Formula; Space group; Case; Functional; Remark; Result; expt.
C; Ia-3; (001) surface, 6.7 Å film, hydrogen-capped; PBE0@PBE; -; computed smallest direct gap 4.118 eV; bulk C (diamond, Fd-3m): smallest direct gap = 7.3 eV
tetragonal bismuth oxychloride; -; ultrathin sheet, 2-layer; PBE+D3(BJ); -; cleaving energy 0.44 J/m2; -
RhCo; R-3m, no. 166; -; DFT (PBEsol); -; "density of states within about 0.2 eV of the Fermi energy 1.274 states/eV per atom; ⟨vF⟩ 3.471 10⁵ m/s; spin polarization near the Fermi level -12.93 %; maximum local spin moment 1.724 Bohr magnetons"; -
Fe2Co(100) surface; Fmmm, no. 69; thickness t = 7.0 Å; DFT (PBEsol); -; magnetization M 2.38 Bohr magnetons per atom; -
K3AuSi4; Pmmn, no. 59; -; optB88-vdW; doubtful; effective mass of electrons 0.59 m_0; -
WMo2S6; Cm; -; DFT (PBE); -; mh* (harmonic average over directions) 0.741 m_0; -
ordered Ga0.25Al0.75Sb0.75As0.25; Pm, no. 6; -; PET-MAD-S 1.6 (machine-learned potential); -; B0 55 GPa; -
alpha-titanium(III) oxide; -; -; DFT (PBEsol); -; "density 4.679 g cm⁻³; average nearest-neighbor distance 2.000 Å; unit-cell parameter a 5.044 Å; lattice constant c 13.89 Å; average distance from Ti to its 6 nearest neighbors 2.029 Å"; density = 4.6 g/cm³ (hexagonal, theoretical density), a = 5.15 Å (rhombohedral)
ordered Ta0.25Nb0.75N; Cm, no. 8; neutral niobium monovacancy (site 2 of 3), 24-atom supercell, referenced to the pure elements; r2SCAN meta-GGA; -; formation energy 3.51 eV; -
ordered Hf0.25Ti0.75Si; Pm, no. 6; neutral silicon monovacancy (site 3 of 4), 32-atom supercell, referenced to the pure elements; PET-OMat-S (machine-learned potential); -; formation energy 2.45 eV; -
NbW3Se7S; Pm, no. 6; -; rev-vdW-DF2; -; density of states within about 0.4 eV of the Fermi energy 0.381 states/eV per atom; -
rocksalt indium nitride; -; -; PBE+SOC; -; density of states within about 0.2 eV of the Fermi energy 0.015 states/eV per atom; -
In2AlP2As(11-20) surface; P3m1, no. 156; thickness t = 8.2 Å; RPBE; doubtful: it includes the strain energy of another functional's geometry; surface energy γ 0.43 J/m2; -
2H-SiC; P63mc; -; PET-MAD-S 1.6 (machine-learned potential); -; average volume per atom 10.4 Å^3/atom; volume = 10.34 Å³/atom (diffraction)
ordered Hf0.5Zr0.5N; P-1, no. 2; chlorine substitutional on nitrogen (next to 4 Hf and 2 Zr), site fraction 1/16; r2SCAN meta-GGA; doubtful: it includes the strain energy of another functional's geometry; energy of substitution 4.55 eV; -
InGaSe2; Pm; sheet, 2 layers; DFT-LDA; -; electron affinity (EA) 4.69 eV; -
RbH (rubidium hydride); I4/mmm, no. 139; neutral rubidium monovacancy, -2% biaxial strain in the (001) plane, 32-atom supercell; HSE06 hybrid DFT; -; maximum local spin moment 0.098 Bohr magnetons; -
CoCuSi4; R-3m; Pd substituting for Cu, 1 in 4; DFT (PBE); -; "unit-cell parameter a 3.887 Å; lattice constant c 19.17 Å; avg. dopant–NN distance (8 neighbors) 2.472 Å; per-atom volume change ΔV/V0 1.159 %"; -
PtInGa(110) surface; F-43m, no. 216; thickness t = 6.6 Å; PET-OMat-S (machine-learned potential); -; surface energy γ 0.70 J/m2; -
t-zirconia(100) surface; -; thickness t = 7.2 Å; HSE06@PBE; -; ionisation energy 7.03 eV; -
Bi2Te3 (bismuth telluride); R-3m, no. 166; -; PBE+D3(BJ); -; average volume per atom 33.4 Å^3/atom; volume = 33.95 Å³/atom (diffraction)
Bi3SbTe3Se3; -; ultrathin sheet; DFT (PBEsol); -; enthalpy of mixing from the two-dimensional end members Bi3SbTe6 and Bi3SbSe6 of the same structure type 12.11 meV per atom; -
ordered ZrS0.5SeTe0.5; P3m1, no. 156; iodine substitutional on tellurium (site 2 of 2), site fraction 1/8; MACE-MPA-0 (machine-learned potential); doubtful: it includes the strain energy of another functional's geometry; energy of substitution -0.64 eV; -
YScAl4N6; Cm, no. 8; -; DFT (PBE); -; "density 4.417 g cm⁻³; average nearest-neighbor distance 2.077 Å; unit-cell parameter a 15.81 Å; b lattice parameter 3.044 Å; lattice constant c 5.389 Å; angle β between the conventional lattice vectors a and c 109.1 °"; -
ordered Hf0.5Ti0.5SiO4; I-4m2, no. 119; neutral titanium-on-silicon antisite (site 1 of 2), 36 atoms/cell; DFT (PBEsol); -; "average outward relaxation of the first-neighbor shell around the defect 0.135 Å; largest atomic shift in the host crystal 0.135 Å"; -
ScMo2Ga4(101) surface; I4/mmm, no. 139; thickness t = 4.1 Å; DFT (PBEsol); -; surface energy γ 1.47 J/m2; -
Ag4PdCuSn2; Pm, no. 6; gold substitutional on palladium, site fraction 1/4; DFT (PBEsol); -; "unit-cell parameter a 5.009 Å; b lattice parameter 4.652 Å; lattice constant c 5.879 Å; avg. dopant–NN distance (12 neighbors) 2.926 Å; per-atom volume change ΔV/V0 0.830 %"; -
Ru (ruthenium); -; (10-10) slab, thickness t = 18.8 Å; DFT (PBEsol); doubtful: it includes the strain energy of another functional's geometry; surface energy γ 3.44 J/m2; -
ordered HgS0.5Se0.5; P3m1, no. 156; neutral mercury-on-selenium antisite, biaxially strained by -3% in the (0001) plane, supercell of 36 atoms, pure-element chemical potentials; DFT (PBE); doubtful; formation energy 1.51 eV; -
rocksalt aluminum arsenide; Fm-3m, no. 225; -; r2SCAN+D4; -; "density of states within about 0.2 eV of the Fermi energy 0.342 states/eV per atom; ⟨vF⟩ 7.491 10⁵ m/s"; -
MgMn2Ir(100) surface; Ama2, no. 40; thickness t = 9.0 Å; DFT (PBE); not the ground state; surface energy γ 1.37 J/m2; -
VC (vanadium carbide); Immm, no. 71; -; DFT (PBE); -; average volume per atom 9.0 Å^3/atom; VC (Fm-3m): volume = 9.14 Å³/atom (diffraction)